DFT results

| compound | symmetry | functional | formation energy [eV per atom] | lab value |
|---|---|---|---|---|
| tetragonal TiCu4 | I4/m, #87 | PBEsol | -0.1 | TiCu4 (Pnma): formation enthalpy -27.65 kJ/mol, or -0.05731 eV/atom (calorimetry) |
| rhombohedral Ca2TiBiSe6 | R-3, #148 | PBEsol | -1.1 | - |